formula; space group; system; experiment; method; remark; result
Ba2FePtO6; Fm-3m; -; -; MS2; -; "electronic DOS in a window of about ±0.2 eV centered on the Fermi energy 0.395 states/eV per atom; electron spin polarization in an energy window around EF -62.70 %; maximum atom-resolved spin moment 3.931 Bohr magnetons"
Rb2MgCl2Br2; I4/mmm; -; -; DD-r2SCANH; -; computed E_gap 7.51 eV
CdI3; C2; +0.8% biaxial strain in the (100) plane; -; mBEEF; -; "hole eff. mass (directional harmonic avg.) 1.680 mₑ; median of the energy distribution of optical transitions 5.322 eV"
Ba2PtFeZn6; Fm-3m; -; -; LDA; -; computed E_gap 0.00 eV
Zr2IrSi2; Immm; -; -; MS1; doubtful: it includes the strain energy of another functional's geometry; formation energy from the elements -0.97 eV per atom
Ir3Co4; R3m; +2% axial strain in the [1-100] direction; -; PET-OMat-S (machine-learned potential); -; "elastic strain energy 5.885 meV atom⁻¹; uniaxial stress (tension positive) 7.218 GPa"
BiSeI; P2_1/m; -; BiSeI (Pnma): volume = 32.34 Å³/atom (293 K, diffraction); rev-vdW-DF2; -; atomic volume 35.6 A^3/atom
CaMnPH; P6_3mc; -; -; AM05; not the ground state; net magnetic moment μ 0.90 Bohr magnetons per atom